Task: estimate the hybrid DFT (HSE06) result for orthorhombic Cs2SnBrCl3I2 in Amm2, No. 38.
Answer: theoretical E_gap 2.19 eV

Measurements on unstrained Co2B (I4/mcm) find a band gap of 0 eV (a metal, no gap).
Q: What does hybrid DFT (HSE06) give for tetragonal dicobalt boride in I4/mcm, No. 140 (+1.2% isotropic strain within the (001) plane)?
A: The theoretical E_gap is 0.00 eV.

Q: What does hybrid DFT (HSE06) give for orthorhombic Ba2CuP2 in Cmc21, No. 36?
A: The theoretical E_gap is 0.00 eV.

Q: What does hybrid DFT (HSE06) give for TaW6Cu in P4/mmm?
A: The theoretical E_gap is 0.00 eV.

Task: estimate the DFT (LDA) result for monoclinic C6H7NO3 in P21/m, No. 11 (at 3 GPa).
Answer: theoretical E_gap 2.81 eV

Task: estimate the DFT (r2SCAN) result for orthorhombic BiAlO3 in Pcca, No. 54.
Answer: theoretical E_gap 2.80 eV

When unstrained TaSe2 (P63/mmc) is measured, the band gap is 0 eV (a metal, no gap).
Task: estimate the HSE06+D3(BJ) result for orthorhombic tantalum diselenide in Fmm2, No. 42 (+2% isotropic strain within the (010) plane).
Answer: theoretical E_gap 0.00 eV

Q: What does hybrid DFT (HSE06) give for tetragonal K2CuAuCl6 in I4/mmm, No. 139?
A: The theoretical E_gap is 0.64 eV.

Task: estimate the HSE06+D3 result for Be2Cl3I in Cm.
Answer: theoretical E_gap 6.56 eV

Q: What does hybrid DFT (HSE06) give for Ba2CuH6 in I4/mmm?
A: The theoretical E_gap is 0.00 eV.

Task: estimate the optB88-vdW result for trigonal NaGeBiTe3 in P3m1, No. 156 (+2% [0001] uniaxial strain).
Answer: theoretical E_gap 1.00 eV

Task: estimate the ωB97X result for orthorhombic C4H3IN2 in Pnma, No. 62 (remark: doubtful: the cells may differ in a second way, such as a distortion that only some of them made, so their differences needn't come from the stated change).
Answer: theoretical E_gap 8.63 eV

Task: estimate the rVV10 result for triclinic C3H6N10Te3 in P1, No. 1 (at 2 GPa).
Answer: theoretical E_gap 0.00 eV

Q: What does SCAN0 give for tetragonal ordered Hg0.5Zn0.5Se in P-4m2, No. 115 (ordered, space group Pm, 67% unlike pairs)?
A: The theoretical E_gap is 1.67 eV.

Task: estimate the HSE03 result for hexagonal ordered YTe0.5S0.5 in P63/mmc, No. 194.
Answer: theoretical E_gap 0.00 eV

Q: What does DFT (PBEsol) give for Nb8Ti in I4/mmm (-3.6% biaxial strain in the (100) plane)?
A: The theoretical E_gap is 0.00 eV.

Q: What does r²SCAN+rVV10 give for tetragonal ordered MgHf0.5Zr0.5RhGa in P-4m2, No. 115 (ordered, space group P-4m2, 67% unlike pairs)?
A: The theoretical E_gap is 0.00 eV.

Q: What does hybrid DFT (HSE06) give for tetragonal La3O4At in P4/mmm, No. 123?
A: The theoretical E_gap is 3.95 eV.

Q: What does DSH give for monoclinic C7H8N4O in P21, No. 4?
A: The theoretical E_gap is 6.30 eV.

Task: estimate the hybrid DFT (HSE06) result for orthorhombic CeFeSi2 in Cmcm, No. 63.
Answer: theoretical E_gap 0.00 eV

Q: What does evGW@r²SCAN give for monoclinic Sr3MoO6 in C2/m, No. 12?
A: The theoretical E_gap is 4.57 eV.

Q: What does DFT (PBEsol) give for rhombohedral K5HBr4 in R-3m, No. 166?
A: The theoretical E_gap is 3.12 eV.

Q: What does DFT (r2SCAN) give for Si2CN4 in Aea2?
A: The theoretical E_gap is 4.92 eV.

Q: What does HSE12s give for Ga7P2N4Sb in R3m?
A: The theoretical E_gap is 0.00 eV.